HSE06 run on CoV7 in No. 200 finished: D(E) averaged from about 0.2 eV below to about 0.2 eV above EF = 0.621 states/eV per atom
PBEsol run on Mg2OSc6 in No. 225, at 3 GPa finished: D(E) averaged from about 0.2 eV below to about 0.2 eV above EF = 1.039 states/eV per atom
MS2 run on Au in No. 139 finished: D(E) averaged from about 0.2 eV below to about 0.2 eV above EF = 0.281 states/eV per atom, mean magnitude of the group velocity on the Fermi surface = 13.86 10⁵ m/s
TPSS run on AsC2Hf4S in No. 187, +1% uniaxial strain along [0001] finished: D(E) averaged from about 0.2 eV below to about 0.2 eV above EF = 0.326 states/eV per atom
r2SCAN run on CsCl-type InLa in No. 221 finished: D(E) averaged from about 0.2 eV below to about 0.2 eV above EF = 0.463 states/eV per atom, mean magnitude of the group velocity on the Fermi surface = 4.123 10⁵ m/s
v2-sregTM run on LiS8 in Cm, at 1.5 GPa finished: D(E) averaged from about 0.2 eV below to about 0.2 eV above EF = 0.204 states/eV per atom
PBEsol run on Fe4N3 in No. 139 finished: D(E) averaged from about 0.2 eV below to about 0.2 eV above EF = 1.072 states/eV per atom, spin polarisation of the electronic states near the Fermi level = -42.91 %, maximum site-projected spin moment = 1.869 μ_B
r²SCAN+rVV10 run on ordered Ta1.5Nb0.5WAg in No. 25 finished: D(E) averaged from about 0.2 eV below to about 0.2 eV above EF = 0.821 states/eV per atom
PBEsol run on HfTa in No. 221, -1.5% biaxial strain in the (001) plane finished: D(E) averaged from about 0.2 eV below to about 0.2 eV above EF = 1.800 states/eV per atom, mean magnitude of the group velocity on the Fermi surface = 4.375 10⁵ m/s, average in-plane stress (σxx + σyy)/2 (tensile > 0) = -0.731 GPa
LDA run on CoIr2MoSi3Ti2 in No. 38 finished: D(E) averaged from about 0.2 eV below to about 0.2 eV above EF = 0.745 states/eV per atom
PBEsol run on IrNb4Ti5 in No. 123, on the lattice of Ti5Mo4Ir finished: D(E) averaged from about 0.2 eV below to about 0.2 eV above EF = 1.322 states/eV per atom
AM05 run on Ti2CoNiSi4 in Pm finished: D(E) averaged from about 0.2 eV below to about 0.2 eV above EF = 0.425 states/eV per atom
rMS-RPBEl run on Ge2Mn2Tm in No. 139, -1.5% biaxial strain in the (110) plane finished: D(E) averaged from about 0.2 eV below to about 0.2 eV above EF = 1.255 states/eV per atom, spin polarisation of the electronic states near the Fermi level = -73.98 %, maximum site-projected spin moment = 2.312 μ_B; vs measured: unstrained Ge2Mn2Tm (I4/mmm): ordered moment = 6.63 μB (polycrystal, for Tm, 2 K, neutron powder diffraction)
r2SCAN run on Al2GaMg in No. 119 finished: D(E) averaged from about 0.2 eV below to about 0.2 eV above EF = 0.329 states/eV per atom, mean magnitude of the group velocity on the Fermi surface = 13.12 10⁵ m/s
HSE06 run on PbRh2Sn3 in No. 42 finished: D(E) averaged from about 0.2 eV below to about 0.2 eV above EF = 0.316 states/eV per atom, Hill-averaged shear modulus GH = 49.15 GPa, Young's modulus (Voigt–Reuss–Hill average) = 129.5 GPa, Voigt-Reuss-Hill Poisson ratio ν_VRH = 0.318, vL (polycrystal) = 4.156 km s⁻¹, speed of sound (shear waves, polycrystal) = 2.149 km s⁻¹
BEEF-vdW run on NbS in P-6m2, -2% biaxial strain in the (10-10) plane finished: D(E) averaged from about 0.2 eV below to about 0.2 eV above EF = 0.615 states/eV per atom, mean magnitude of the group velocity on the Fermi surface = 5.595 10⁵ m/s, total energy per atom referenced to zero strain = 14.44 meV per atom, average in-plane stress (σxx + σyy)/2 (tensile > 0) = -7.272 GPa
optB88-vdW run on BPt in No. 63, on the lattice of NiB finished: D(E) averaged from about 0.2 eV below to about 0.2 eV above EF = 0.172 states/eV per atom, mean magnitude of the group velocity on the Fermi surface = 9.012 10⁵ m/s
HSE06 run on Ni2Pd2In5Bi in P3m1 finished: D(E) averaged from about 0.2 eV below to about 0.2 eV above EF = 0.312 states/eV per atom
mBEEF run on Co4MnPt in No. 65 finished: D(E) averaged from about 0.2 eV below to about 0.2 eV above EF = 0.663 states/eV per atom, spin polarisation of the electronic states near the Fermi level = -47.38 %, maximum site-projected spin moment = 3.779 μ_B
PBEsol run on WZnAl2 in Pmm2 finished: D(E) averaged from about 0.2 eV below to about 0.2 eV above EF = 0.424 states/eV per atom, mean magnitude of the group velocity on the Fermi surface = 4.675 10⁵ m/s, total energy with respect to the I4/mmm structure = 104.5 meV per atom
LDA run on Sr2HfNiO6 in P4/mmm, -2.25% biaxial strain in the (110) plane (remark: doubtful: the average over energy may be far from the value at the Fermi level itself, and can even change the other way) finished: D(E) averaged from about 0.2 eV below to about 0.2 eV above EF = 0.962 states/eV per atom
LDA run on Ga3AlNAs3 in P3m1 finished: D(E) averaged from about 0.2 eV below to about 0.2 eV above EF = 0.078 states/eV per atom
v2-sregTM run on Ca2Pt2GaSn3 in Cm, at 0.5 GPa finished: D(E) averaged from about 0.2 eV below to about 0.2 eV above EF = 0.316 states/eV per atom
LDA run on TaNbCo3Cu in R3m finished: D(E) averaged from about 0.2 eV below to about 0.2 eV above EF = 1.151 states/eV per atom